First-principles data

tetragonal GeMg4Si (P4/mmm), Bi incorporated on the Mg sublattice (BiMg), 1 in 16; r2SCAN (remark: doubtful: it includes the strain energy of another functional's geometry); substitution energy: 2.16 eV
orthorhombic cesium rubidium calcium arsenide Cs3Rb2Ca2As3 (Imm2); PBE; mean Cs–neighbor distance (11 nearest neighbors): 3.834 Å
orthorhombic calcium iron arsenide (Fmmm); LDA (remark: doubtful); DOS near EF (about ±0.4 eV): 0.712 states/eV per atom
rhombohedral AsBiInSb (R3m); PBE; volume per atom: 28.7 A^3/atom
chalcopyrite CGSe; MACE-MPA-0 (machine-learned potential); volume per atom: 22.7 A^3/atom; vs observed: volume 21.76 Å³/atom (293 K, diffraction)
monoclinic GeO6Te2 (P21/c); r2SCAN; calculated energy band gap: 4.22 eV
orthorhombic Al2Ga2NP3 (Fmm2); optB88-vdW (remark: doubtful); electron band mass: 0.20 m_0
rhombohedral Al5AsP4 (R3m); PBE; electron band mass: 0.33 m_0
copper; PBEsol (remark: doubtful); DOS near EF (about ±0.4 eV): 0.297 states/eV per atom
S7SeSn2Zr2, atomically thin sheet; LDA (remark: doubtful: it includes the strain energy of another functional's geometry); ΔEf: -0.96 eV per atom
TaSiC2 (P3m1); PBE; DOS near EF (about ±0.4 eV): 0.405 states/eV per atom
L12 Fe3Pt (Pm-3m); PBEsol; ΔEf: -0.04 eV per atom